DFT results

HSE06 hybrid DFT predicts that magnesium telluride [F-43m, No. 216] has a volume of 33.8 Å³/atom. Measurements on MgTe (P63mc) find a volume of 33.00 Å³/atom (diffraction). r2SCAN meta-GGA gives the (011) surface of Na2InAlSn4 [P21] (remark: may be polar) a surface energy of 0.58 J/m2. r2SCAN+rVV10 gives PtSnS4 [P2/c, No. 13] a volume of 21.5 Å³/atom. DFT (PBEsol) gives Cs2HgCdF6 [Fm-3m] a calculated least direct gap of 1.69 eV. r2SCAN+U gives NbVO5 [Cc, No. 9] a density of 3.68 g/cm³ and an energy above competing phases of 22 meV/atom. r2SCAN meta-GGA gives Ca3AlO [Pm-3m, No. 221] a bulk modulus of 55 GPa. HSE06 hybrid DFT gives CuGaSnTe4 [I-4, No. 82] an energy of formation of -0.32 eV/atom. DFT (PBEsol) gives AlB2-type vanadium diboride [P6/mmm, No. 191] a resistivity at 300 K of a square wire 8 nm wide of 13.8 μΩ cm.